Within DFT-PBE, PdNi6 (space group R-3) is found to have a volume of 12 Å³ per atom.

Sr₃CdFe₂O₆ (space group C2/m, monoclinic) was studied in DFT-PBEsol, where its magnetic moment equals 0.6 Bohr magnetons per atom.

Within SevenNet-l3i5 (machine-learned potential), LaLuO3 (space group P3m1) (remark: without LO-TO splitting) is found to have a highest-frequency Γ mode without LO–TO splitting of 508 cm-1.

Within PBE+D3(BJ), GaB5N4P2 (space group Amm2) (at 4.5 GPa) is found to have a unit-cell parameter a of 6.015 angstrom, a lattice constant b of 2.801 angstrom, a lattice parameter c of 15.05 angstrom, a crystal density of 3.167 g/cc and an average nearest-neighbour interatomic distance of 1.564 angstrom.

Li₂BiNbO₆ (space group R-3, rhombohedral) was studied in LDA (VWN), where its hole effective mass (harmonic mean over directions) equals 2.032 mₑ.

Within PET-OMat-S+D3(BJ) (machine-learned potential), aluminium tantalate (space group P-4m2, tetragonal) (at 16 GPa) is found to have a volume of 9 Å³ per atom. In the lab, AlTaO4 (C2/m) at ambient pressure shows a volume of 11.73 Å³/atom (diffraction).

Within PBE+D3, Na4I3Cl (space group Pm-3m) is found to have a calculated lowest direct bandgap of 3.782 eV.

Ga6Se7 (space group P21/m) (+1% biaxial strain in the (001) plane) was studied in DFT-PBEsol, where its volume equals 21 Å³ per atom.

Cd₃ZnO₄ (space group C2/m, monoclinic) was studied in DFT-r2SCAN, where its calculated lowest direct bandgap equals 0.192 eV. Experimentally, Cd3ZnO4 (alloy, Fm-3m) has an optical gap of 2.8 eV.

Within rev-vdW-DF2, Mo₂SeTe₃ (space group P-6m2, hexagonal) (under biaxial strain of -1% in the (0001) plane) is found to have a strain along the (0001) plane normal of 0.483 %.

BFO (space group R3c, rhombohedral) (under biaxial strain of -1% in the (0001) plane) was studied in DFT-PBE (remark: not the ground state; doubtful), where its volume equals 12 Å³ per atom. As measured, unstrained BiFeO3 (R3c) has a volume of 12.47 Å³/atom (295 K, diffraction).

CuBeCl₄ (space group P-4m2, tetragonal) was studied in PBE+D3 (remark: doubtful: the run may have ended in a false, metastable or unconverged electronic or spin state), where its maximum atom-resolved spin moment equals 0.001 Bohr magnetons.